Experimentally, HfSe3 (P21/m) has a band gap of 1.02 eV. Calculations on HfSe3 (hafnium triselenide) [P2_1/m, #11] with HSE06+D3(BJ) yield a calculated band-gap energy of 0.59 eV.

Calculations on orthorhombic caesium tin bromide with HSE06 (remark: without LO-TO splitting) yield a maximum zone-center phonon frequency (no LO-TO splitting) of 182 cm^-1.